Computed values

compound; symmetry; method; remark; net magnetic moment [μB/atom]; experiment
Sr5TaN4F2; Amm2; r²SCAN; -; 0.00; -
C15 CePt2; -; HSE06; in its own antiferromagnetic order; 0.00; -
Ba3Sr2Bi3; P63/mcm; r²SCAN+rVV10; -; 0.00; -
CsKBiF6; P-31c; r²SCAN; -; 0.00; -
Ba4Te3; R-3m; r²SCAN+rVV10; -; 0.00; -
Ba6Pd2Ge; Fmmm; r²SCAN+rVV10; -; 0.00; -
Mn2FeGa; Imm2; r²SCAN; -; 0.23; Mn2FeGa (tetragonal Heusler (D0_22-type), I4/mmm): saturation moment per atom = 0.1775 μB (5 K, magnetometry)
Sr3Cr2O7; Cmce; r²SCAN+U; -; 0.00; -
La2Zn2I; R-3m; r²SCAN+rVV10; -; 0.00; -